Computed values

1. rhombohedral ordered SnS1.75Se0.25 (R3m), at 3 GPa: hybrid DFT (HSE06) computed band gap 1.69 eV
2. monoclinic NiCuO2 (C2/m): hybrid DFT (HSE06) (remark: doubtful: it relaxed to a cell whose proportions differ from the given one's by over 8%) computed band gap 0.86 eV; vs experiment: NiCuO2 (phase not stated): band gap 2.4 eV (sol-gel film on p-Si)
3. cubic ordered Ba0.25Sr0.75O (Pm-3m), at 8 GPa: DFT-PBEsol computed band gap 2.01 eV
4. tetragonal LiCsO (P4/nmm): hybrid DFT (HSE06) computed band gap 2.90 eV
5. tetragonal AgPd2Hf (P4/mmm): AM05 computed band gap 0.00 eV
6. orthorhombic Na2KP (Pmmn), +1.5% biaxial strain in the (001) plane: hybrid DFT (HSE06) computed band gap 0.87 eV
7. tetragonal AlBAs2 (P-4m2): GW (G0W0@PBE) computed band gap 1.23 eV
8. GaN: vdW-DF3-opt2 computed band gap 1.76 eV; vs experiment: band gap 3.4 eV (wurtzite, optical)
9. monoclinic NbBiCa2O6 (C2/m): TPSSh computed band gap 2.65 eV
10. Hf2SnSTe3Se2 (P1): HSE06+D3(BJ) computed band gap 0.00 eV
11. rhombohedral HfSe2 (R-3m): DFT (LDA) computed band gap 0.00 eV; vs experiment: HfSe2 (P-3m1): band gap 1.13 eV (n-type)
12. orthorhombic Cs2P2SO5 (Imm2), +1% biaxial strain in the (001) plane: DFT (r2SCAN) computed band gap 4.74 eV
13. cubic AuMoZr2 (Fm-3m), +3% biaxial strain in the (001) plane: r²SCAN+D3(BJ)-ATM+SOC computed band gap 0.00 eV
14. rhombohedral Ga2Al3PBi4 (R3m): hybrid DFT (HSE06) computed band gap 0.00 eV
15. BaCaSiS4 (P21/m): Hartree-Fock computed band gap 9.98 eV
16. orthorhombic NiNbHfSi3 (Amm2): SCAN computed band gap 0.00 eV
17. orthorhombic YTeO (Cmce): hybrid DFT (HSE06) computed band gap 0.00 eV
18. Zr3Nb3Ir2 (Pmm2): DFT-PBEsol computed band gap 0.00 eV
19. α-GeSe (Pnma): GW (G0W0@HSE06) computed band gap 1.41 eV; vs experiment: band gap 1.16 eV (orthorhombic)
20. tetragonal PbHf3Ba4O12 (P4/mmm): DFT (r2SCAN) computed band gap 1.46 eV
21. monoclinic Sn2MgAs2 (C2/m): HSE12s computed band gap 0.00 eV
22. MgO, +1.5% uniaxial strain along [111]: HLE17 computed band gap 5.49 eV; vs experiment: unstrained MgO (Fm-3m): band gap 7.83 eV
23. trigonal ordered PbGe0.5Sn0.5 (P3m1): DFT-PBEsol computed band gap 0.00 eV
24. orthorhombic ordered Mg0.8Zn0.2S0.8Te0.2 (Imm2): r²SCANh computed band gap 2.44 eV
25. triclinic SnIn5Sb3Te (P1): hybrid DFT (HSE06) computed band gap 0.27 eV
26. monoclinic V3NbTa (Cm): r²SCAN+SOC computed band gap 0.00 eV
27. WRuAl2 (Ama2), on the lattice of WRuIr2: PBEsol+DMFT computed band gap 0.00 eV
28. trigonal VBaPO6 (P312): MS1 computed band gap 1.89 eV
29. tetragonal B7N4As3 (I-4m2): HSEsol computed band gap 0.75 eV
30. cubic AlCaNaH6 (F-43m), on the lattice of NaSrAlH6: LDA (VWN) computed band gap 1.78 eV
31. Lu4O (Pm-3m): OFR2 computed band gap 0.00 eV
32. trigonal CdS (P3121): hybrid DFT (HSE06) (remark: doubtful) computed band gap 1.50 eV; vs experiment: CdS (hexagonal, P63mc): band gap 2.42 eV